Simulation summary

| Formula | Symmetry | Case | Functional | Volume [Å³/atom] | experimental value |
|---|---|---|---|---|---|
| LiB<sub>2</sub>C<sub>2</sub> | No. 60 | - | r2SCAN | 9 | - |
| scheelite-type yttrium chromate(V) | - | - | r2SCAN | 12 | YCrO4 (I41/amd): volume 13.17 Å³/atom (diffraction) |
| KAuTe | No. 63 | - | rev-vdW-DF2 | 35 | KAuTe (P63/mmc): volume 30.36 Å³/atom (diffraction) |
| Cs<sub>3</sub>MnF<sub>7</sub> | No. 127 | - | r2SCAN+U | 20 | volume 19.84 Å³/atom (diffraction) |
| CoSi(OH)6 | P1 | - | r2SCAN+rVV10 | 7 | - |
| CrHfN2 | I41/amd | - | r2SCAN | 11 | - |
| rhombohedral lanthanum iron oxide | - | - | r2SCAN+rVV10 | 12 | LaFeO3 (Pnma): volume 12.10 Å³/atom (50 K, diffraction) |
| Li5AuO4 | C2/m | - | PBE | 10 | - |
| LaMg2H7 | P41212 | - | r2SCAN | 10 | - |
| ScCoBe<sub>4</sub> | No. 65 | - | r2SCAN | 11 | - |
| MnO | I-4m2 | - | r2SCAN | 13 | MnO (Fm-3m): volume 10.99 Å³/atom (diffraction) |
| CsYCdSe<sub>3</sub> | No. 63 | - | r2SCAN+rVV10 | 31 | volume 30.91 Å³/atom (153 K, diffraction) |
| LiBiO<sub>2</sub> | No. 72 | - | r2SCAN | 14 | volume 14.51 Å³/atom (diffraction) |
| Tl<sub>5</sub>Tm<sub>2</sub>Bi<sub>3</sub>Te<sub>10</sub> | No. 12 | - | r2SCAN+rVV10 | 34 | - |
| SmNiAs | No. 194 | - | PBE | 19 | - |
| RbKNb<sub>2</sub>O<sub>6</sub> | No. 8 | - | r2SCANh | 13 | - |
| La3Lu5O12 | Pm | - | PBE | 15 | - |
| CuGe<sub>4</sub>P<sub>3</sub> | No. 25 | - | r2SCAN | 20 | - |
| Tb<sub>2</sub>Mo<sub>4</sub>Al<sub>3</sub>B<sub>6</sub> | No. 166 | - | PBE | 13 | - |
| NiIrZn<sub>2</sub>Ge | No. 156 | - | r2SCAN | 15 | - |
| AlSiS<sub>3</sub> | No. 12 | - | r2SCANh | 20 | - |
| Li5Ni2N3 | C2/m | - | r2SCAN | 12 | - |
| GdTi<sub>2</sub>Os<sub>4</sub>B | No. 10 | - | r2SCAN | 15 | - |
| NaYF<sub>4</sub> (sodium yttrium tetrafluoride) | No. 143 | - | PBE | 13 | - |
| Ba<sub>2</sub>BiNbN<sub>2</sub> | No. 12 | without spin polarization | r2SCAN+rVV10 | 31 | - |
| CrTeI | Imma | - | r2SCAN+rVV10 | 29 | - |
| Li10Si2As | R-3m | - | PBE | 15 | - |
| MnRu<sub>4</sub>Si<sub>3</sub> | No. 123 | - | PBE | 13 | - |
| Rh<sub>3</sub>Sn | No. 221 | - | PBE | 16 | - |
| BeAl<sub>2</sub>S<sub>4</sub> | No. 227 | - | r2SCAN | 16 | - |
| MgFeCo | No. 74 | - | PBE | 14 | - |
| NiMn<sub>2</sub>(BO<sub>3</sub>)<sub>2</sub> | No. 18 | - | r2SCAN | 10 | - |